Simulation summary

* 2H-tungsten diselenide: r²SCAN+D4 density ρ 9.09 g/cc, E$_{compound}$ − E$_{competing}$ phases -617 meV atom⁻¹; vs observed: density 9.2 g/cm³ (hexagonal, 298 K)
* LuCuB$_{4}$ (Cmmm, orthorhombic): DFT-r2SCAN enthalpy of formation -0.42 eV/atom
* Cs$_{2}$TiGe$_{3}$O$_{9}$ (R32, rhombohedral), gap: G0W0: the Bethe-Salpeter equation (on r²SCAN's bands) BSE-calculated electron–hole binding energy of the lowest-lying spin-singlet exciton 1.770 eV, energy of the first bright exciton relative to the lowest singlet exciton 452 meV, energy of the first non-dark singlet exciton relative to the lowest singlet 0.000 meV, total oscillator strength density of the lowest-lying bright exciton 0.26 per nm³, oscillator strength of the first bright exciton along its strongest polarization direction 0.4 per nm³, singlet–triplet exchange splitting of the lowest exciton 219.7 meV
* CsMg2Bi2 (I4/mmm): DFT-r2SCAN density ρ 5.72 g/cc, E$_{compound}$ − E$_{competing}$ phases 40 meV atom⁻¹, E$_{coh}$ per atom 2.21 eV/atom, density of states at the Fermi energy 0.57 per eV per atom
* BaSrPt (F-43m, cubic): DFT-r2SCAN width of the transparency window above the lowest plasmon 0.00 eV, photon-energy span of the hyperbolic band 0.00 eV, C* 58, L* value 80, red–green coordinate a* -2, b* (yellowness/blueness) 58
* HfSnN$_{2}$ (R3m, rhombohedral): DFT-r2SCAN density ρ 8.38 g/cc, E$_{compound}$ − E$_{competing}$ phases 316 meV atom⁻¹, E$_{coh}$ per atom 5.58 eV/atom
* ScBeSi (P6$_{3}$/mmc, hexagonal): phonons alone in r²SCAN, at 300 K electron mean free path λ at 300 K (r2SCAN) 9.5 nm
* Tl$_{2}$PbZrS$_{4}$ (C2/c, monoclinic): DFT-r2SCAN electron density-of-states effective mass 0.37 m_0, minimum directional electron effective mass 0.27 m_0, m*$_{e}$ along the heaviest axis 0.50 m_0, interband spacing to the next-higher band at the electron band edge 0.61 eV, m*$_{DOS}$,h 0.44 m_0, m$_{h}$* along the lightest direction 0.26 m_0
* ruthenium tetraphosphide (C2/c, monoclinic): DFT-r2SCAN volume per atom 15.9 Å³ per atom; vs observed: RuP4 (P-1): volume 15.44 Å³/atom (diffraction)
* PtBe$_{2}$ (Fm-3m, cubic): DFT-r2SCAN density ρ 9.35 g/cc, E$_{coh}$ per atom 4.73 eV/atom, density of states at the Fermi energy 0.259 per eV per atom
* LiHg$_{2}$TaF$_{8}$ (P-1, triclinic): DFT-HSE06 net spin moment 0.00 μ_B/atom
* chalcopyrite CaGeN$_{2}$: r²SCAN with independent particles and HSE06's gap, where absorption reaches 1 per μm optical absorption edge taken at α = 1 μm⁻¹ 4.10 eV